Simulation summary

Task: estimate the OFR2 result for CaInAlSe4 (I-4) (remark: doubtful: it relaxed to a cell whose proportions differ from the given one's by over 8%).
Answer: average electron effective mass 0.30 m0

Task: estimate the BLYP result for Bi2NiRuTi2 (I-42d).
Answer: average electron effective mass 0.98 m0

Task: estimate the r²SCAN+D3(BJ) result for Al2C6Cl10N2S4 (P-1) (remark: doubtful).
Answer: average electron effective mass 2.12 m0

Task: estimate the r2SCAN result for β-lithium orthotantalate.
Answer: average electron effective mass 1.61 m0

Q: What does r2SCAN give for CdHg3Mg4S2Se6 (Cm) (+1% uniaxial strain along [010])?
A: The average electron effective mass is 0.11 m0.

Task: estimate the rSCAN result for KNa2Se4V (I-42m).
Answer: average electron effective mass 1.06 m0

Task: estimate the SCAN+rVV10 result for N2TeZr2 (Immm) (remark: doubtful).
Answer: average electron effective mass 0.39 m0

Q: What does HSE06 give for AsPPb2Rb2 (R3m) (on the lattice of Cs2Pb2AsP)?
A: The average electron effective mass is 0.24 m0.

Q: What does PBEsol give for CdKNaS4Sn (I-4)?
A: The average electron effective mass is 0.28 m0.

Task: estimate the r2SCAN result for GeMn2Se4 (I-42m) (-2.4% uniaxial strain along [001]) (remark: doubtful: it relaxed to a cell whose proportions differ from the given one's by over 8%).
Answer: average electron effective mass 0.90 m0

Q: What does rev-vdW-DF2 give for Sn2GeS6 (R-3) (at 4 GPa)?
A: The average electron effective mass is 0.30 m0.

Q: What does HSE06 give for C6HfSi4Zr (Cm) (+2% biaxial strain in the (001) plane)?
A: The average electron effective mass is 0.35 m0.

Q: What does r²SCAN+D3(BJ)-ATM give for BrI3Mg4Te2 (Cm) (remark: doubtful)?
A: The average electron effective mass is 0.36 m0.

Q: What does rVV10 give for C4H10N2S4 (P2_1/c) (+4.5% shear strain between [010] and [001])?
A: The average electron effective mass is 1.42 m0.

Task: estimate the HSE06 result for scheelite-type yttrium orthovanadate (-4.5% uniaxial strain along [001]) (remark: doubtful).
Answer: average electron effective mass 3.10 m0

Q: What does rVV10 give for C6N6S3 (P21/m)?
A: The average electron effective mass is 2.55 m0.

Q: What does PBEsol give for hexagonal diamond silicon (P6_3/mmc) (+0.75% shear strain between [0001] and [1-100]) (remark: doubtful)?
A: The average electron effective mass is 0.27 m0.
As measured, unstrained Si (Fd-3m) has an electron mass of 0.26 mₑ (a conductivity mass).

Q: What does TASK give for SSb4Se3Te2 (R3m) (-3% biaxial strain in the (0001) plane) (remark: doubtful)?
A: The average electron effective mass is 0.32 m0.

Task: estimate the r2SCAN result for Lu2Se3 (lutetium(III) selenide) (R-3).
Answer: average electron effective mass 0.63 m0

Task: estimate the r²SCAN+D3(BJ) result for C6H2B2Cl2Se4 (P-1) (-2% biaxial strain in the (001) plane).
Answer: average electron effective mass 1.12 m0

Q: What does HSE06+D3 give for monoclinic benzene (C6H6) (P2_1/c) (+1.5% biaxial strain in the (001) plane)?
A: The average electron effective mass is 1.40 m0.

Q: What does WC give for B4 magnesium selenide (-1.5% uniaxial strain along [11-20])?
A: The average electron effective mass is 0.18 m0.

Q: What does HSEsol give for TaO2 (I41/a)?
A: The average electron effective mass is 1.10 m0.

Task: estimate the PBEsol+U result for NaTaO3 (sodium tantalate) (Pm-3m) (on the lattice of NaUO3) (remark: doubtful).
Answer: average electron effective mass 0.46 m0

Task: estimate the r2SCAN result for CaN6 (Fddd) (-3.6% biaxial strain in the (100) plane).
Answer: average electron effective mass 0.83 m0

Task: estimate the r2SCAN result for In2KNaO2 (Cm).
Answer: average electron effective mass 0.42 m0

Task: estimate the PBEsol result for HfO8Zr3 (C222).
Answer: average electron effective mass 0.61 m0

Task: estimate the PBEsol result for bronze-phase titanium dioxide (+1% uniaxial strain along [100], other dimensions held).
Answer: average electron effective mass 2.04 m0
In experiments on unstrained TiO2 (anatase, I41/amd), the electron mass is 1 m_e (single crystal).

Task: estimate the PBEsol result for Ba2O6PbTi (Fm-3m) (+3% biaxial strain in the (001) plane).
Answer: average electron effective mass 0.35 m0

Task: estimate the rVV10 result for C14H14I2N2OZn (P-1) (remark: doubtful).
Answer: average electron effective mass 6.14 m0

Q: What does PBEsol give for PbTe (lead telluride) (P6_3mc) (on the lattice of HgTe) (remark: doubtful: the gap is so narrow that the bands may be inverted)?
A: The average electron effective mass is 0.44 m0.
In experiments on unstrained PbTe (halite, Fm-3m), the electron mass is 0.21 m_e (density-of-states).

Q: What does PBEsol give for Ca3GeO5 (P-43m) (on the lattice of Sr3GeO5)?
A: The average electron effective mass is 0.39 m0.